Simulation summary

Within HSE06@PBE, α-gallium(III) oxide (under biaxial strain of -1% in the (0001) plane) is found to have a calculated minimum direct band gap of 4.291 eV. Experiment gives unstrained Ga2O3 (corundum, R-3c) a smallest direct gap of 5.32 eV. Hf2ZrNbO8 (Pmm2) (uniaxial strain ∥ [100]: -1%) was studied in PBE (remark: doubtful), where its N(E) within ~0.4 eV of E_F equals 0.259 states/eV per atom. K2NaCl3 (I4/mmm) (under biaxial strain of -3% in the (001) plane) was studied in vdW-DF-cx, where its atomic volume equals 27.3 A^3/atom. Within PBE+D3(BJ), wurtzite GaN (P63mc) (+1.5% biaxial strain in the (0001) plane, other dimensions held) is found to have an electron effective mass m* of 0.14 m_0. As measured, unstrained GaN (wurtzite, P63mc) has an electron mass of 0.2 m_e. Within HSE06, TiSi2O6 (C2) is found to have a calculated E_g of 6.04 eV. Au3Cu3Sn5Bi (P3m1) was studied in PBEsol, where its atomic volume equals 20.8 A^3/atom. Cd4SSeTe2 (Pm) (at 1 GPa) was studied in Stillinger-Weber (force field), where its atomic volume equals 29.3 A^3/atom. Within PBEsol+D3(BJ), AlB7N6P2 (Pm) is found to have a N(E) within ~0.4 eV of E_F of 0.117 states/eV per atom. Within PBEsol, wurtzite gallium arsenide (P6_3mc) (uniaxial strain ∥ [11-20]: +2.4%) is found to have an atomic volume of 23.0 A^3/atom. Experiment gives unstrained GaAs (F-43m) a volume of 22.59 Å³/atom (diffraction). Cu2HgSiTe4 (C2) was studied in PBEsol, where its atomic volume equals 27.5 A^3/atom. K2NaMnF6 (I4/mmm) was studied in PBE+U, where its atomic volume equals 15.2 A^3/atom. Within LDA, Y2GaP3 (P-6m2) (constrained to the Sc2GaP3 lattice) is found to have a nearest-neighbor distance averaged over all atoms of 2.566 Å and an average distance from the Y site to its 8 nearest neighbors of 2.768 Å. Within LDA, ReO3-type molybdenum(VI) oxide (Pm-3m) is found to have a v_L (polycrystal) of 9.433 km s⁻¹, a polycrystalline transverse sound velocity of 5.186 km s⁻¹ and a Debye temperature derived from elastic moduli of 725.8 K. Measurements on MoO3 (Pnma) find a Debye temperature of 340 K (calorimetric, specific heat). ZrSSe (Cm) was studied in GFN1-xTB (tight binding), where its atomic volume equals 25.3 A^3/atom. zinc silicon nitride (P3m1) was studied in AM05, where its atomic volume equals 10.5 A^3/atom. ZrSnPt2S8 (C2/m) was studied in PBE, where its ΔH_f equals -0.60 eV/atom.